According to rev-vdW-DF2, RbH2SeI (space group Pmma, No. 51) has a formation energy of -0.67 eV per atom.

According to DFT (PBEsol), the AlRh2Sc3(110) surface (space group P4/mmm, No. 123) (6.8 Å slab) has a work function of 4.05 eV.

At the HISS level, the Al2Cu2Ag(101) surface (space group P4/mbm, No. 127) (10.3 Å slab) shows a computed band gap of 0.00 eV.

At the PBE0 level, CaTl2O4 (space group Cmcm) shows a computed widest gap near the Fermi level of 1.715 eV and a computed gap between filled and empty levels of 1.715 eV.

According to r2SCAN meta-GGA, the ScYAsTe(11-20) surface (space group R3m, No. 160) (8.0 Å slab) has a mean distance to the nearest neighbour of 2.706 Å, a distance between the film's outermost nuclei of 6.556 Å and a shortest distance between two atoms of 2.541 Å.

At the DFT-LDA level, Ag2RhAu (space group Cmmm) shows a magnetic moment of 0.11 μB per atom.

At the r2SCAN meta-GGA level, Al5S8 (space group F-43m) shows a lattice constant a of 9.884 Å.

At the DFT-LDA level, Ag3TeSeS2F (space group Cm) shows a computed band gap of 0.85 eV.

At the HSE06 hybrid DFT level, TaYSr2O6 (space group P21/c, No. 14) shows a computed widest gap near the Fermi level of 5.513 eV and a computed gap between filled and empty levels of 5.513 eV. Measurements on it find a band gap of 4.7 eV (powder, diffuse reflectance).

According to rVV10, a neutral Se-site vacancy (V_Se) (site 1 of 6) in GaIn7Te2Se6 (space group Pm, No. 6) (32-atom cell, chemical potentials of the pure elements) has a formation energy of 2.32 eV.

According to r2SCAN meta-GGA, a neutral In vacancy in MgIr2In (space group Fm-3m) (32-atom cell, from the pure elements) (remark: doubtful) has a formation energy of 4.37 eV.

According to r2SCAN meta-GGA, P substituting for N (site 1 of 5) in Ti3Cr3CN5 (space group P3m1) (1 in 20) (remark: not the ground state) has a substitution energy of 4.51 eV.

At the DFT (PBEsol) level, a Bi atom occupying a Mn lattice site (Bi_Mn) in MnFrCl3 (space group P63/mmc, No. 194) (1 out of 6) shows a net spin moment of the cell of 24 μB and a largest spin moment on one atom of 4.390 μB.

At the rMS-RPBEl level, a Ru atom occupying a Bi lattice site (Ru_Bi) in Bi2SrO6 (space group P-31m, No. 162) (doped with 12.5% ruthenium) shows a net spin moment of the cell of 3.002 μB and a largest spin moment on one atom of 1.851 μB.

According to HSE06 hybrid DFT, Pd2Rb3CsH4 (space group Amm2, No. 38) has a shear modulus (Hill average) of 6.99 GPa, a Young's modulus (Hill average) of 18.03 GPa, an energy of mixing from Cs2PdH2 and Rb2PdH2 in the I4/mmm structure of 5.222 meV/atom, a Poisson's ratio (Hill average) of 0.290, a longitudinal speed of sound in a polycrystal of 2.433 km/s and a transverse speed of sound in a polycrystal of 1.324 km/s.

At the r2SCAN meta-GGA level, the (111) surface of L12 TaRh3 (space group Pm-3m) (13.3 Å film) shows a surface energy of 2.62 J/m².

At the HSE06 hybrid DFT level, CoAuNa2O4 (space group Amm2, No. 38) (remark: not the ground state) shows a computed widest gap near the Fermi level of 3.004 eV, a computed gap between filled and empty levels of 3.004 eV and a largest spin moment on one atom of 1.795 μB.

At the TM level, the Ti2HfScSb2(100) surface (space group I4mm, No. 107) (3.9 Å slab) (remark: doubtful: it includes the strain energy of another functional's geometry) shows a surface energy of 1.87 J/m².

At the DD-r2SCANH level, Cd substituting for Li in Li2O (space group Fm-3m) (1 in 32) shows a computed widest gap near the Fermi level of 4.522 eV, a computed gap between filled and empty levels of 2.837 eV, a net spin moment of the cell of 1 μB and a largest spin moment on one atom of 0.136 μB. In experiments on undoped Li2O (Fm-3m), the band gap is 8.0 eV (single crystal).

At the DFT (PBEsol) level, Ge2Si3C2 (space group Cm, No. 8) shows a density of states within about 0.4 eV of the Fermi level of 0.184 states/eV per atom.

According to rVV10, a neutral Pt-site vacancy (V_Pt) (site 1 of 2) in Pt4TiS10 (space group P-3m1, No. 164) (calculated in a cell of 45 atoms) has a density of states within about 0.4 eV of the Fermi level of 0.363 states/eV per atom.

At the PBEsol+DMFT level, a Zr atom occupying a Ti lattice site (Zr_Ti) (site 1 of 2) in Cr2Ti2HfN5 (space group R3m, No. 160) (1 out of 8) shows a largest lasting moment of a d shell in the paramagnet of 2.397 μB and a largest instantaneous moment of a d shell of 2.751 μB.

At the HISS+SOC level, a Se atom occupying a S lattice site (Se_S) in cubic TiS2 (doped with 3.12% selenium) (remark: doubtful: the cell isn't fully relaxed) shows a computed widest gap near the Fermi level of 0.504 eV and a computed gap between filled and empty levels of 0.504 eV. Experiment gives undoped TiS2 (C6 (CdI2 type), P-3m1) an optical gap of 0.7 eV (298 K, near-stoichiometric, slightly Ti-rich).

According to HSE06 hybrid DFT, CuPd6Ba2P (space group R-3m, No. 166) has a density of states within about 0.4 eV of the Fermi level of 0.249 states/eV per atom.

At the HSE06 hybrid DFT level, the W2NbGe2Si4(110) surface (space group I4mm, No. 107) (4.6 Å slab) shows a work function of 4.51 eV.

According to DFT (PBEsol), a Rb atom occupying a Ba lattice site (Rb_Ba) (6-fold site) in monoclinic TiBa2O4 (1 out of 8) has a lattice constant a of 6.098 Å, a lattice constant b of 7.670 Å, a lattice constant c of 11.84 Å, a mean distance from the doped site to its 6 nearest neighbours of 2.942 Å and a change in volume per atom of 1.157 %.

At the HISS+SOC level, the BaLi2GeO4(100) surface (space group I-42m, No. 121) (8.1 Å slab) shows an ionization energy of 7.59 eV.

According to DFT (PBEsol), V substituting for Sr in SrWO4 (space group C2/c) (1 in 4) (remark: doubtful: it relaxed to a cell whose proportions differ from the given one's by over 8%) has a net spin moment of the cell of 3 μB and a largest spin moment on one atom of 2.171 μB.

At the DFT (PBEsol) level, the Ga5Rh2(001) surface (space group C2/c, No. 15) (10.7 Å slab) shows a work function of 4.21 eV.

According to DFT (PBEsol), a Pd atom occupying a Ni lattice site (Pd_Ni) (site 1 of 3) in FeNi3 (space group P4/nmm, No. 129) (doped with 8.33% palladium) has a density of states within about 0.4 eV of the Fermi level of 1.310 states/eV per atom, a spin polarisation near the Fermi level of -47.03 %, a net spin moment of the cell of 17.07 μB and a largest spin moment on one atom of 2.486 μB.

According to AM05, a neutral Te-site vacancy (V_Te) (site 1 of 2) in Pb8S3SeTe4 (space group R-3m, No. 166) (32-atom cell, chemical potentials of the pure elements) (remark: doubtful: it includes the strain energy of another functional's geometry) has a formation energy of 2.12 eV.

At the r2SCAN meta-GGA level, the RhLaBN(001) surface (space group P4/nmm, No. 129) (7.5 Å slab) shows a mean distance to the nearest neighbour of 1.962 Å, a distance between the film's outermost nuclei of 5.060 Å and a shortest distance between two atoms of 1.439 Å.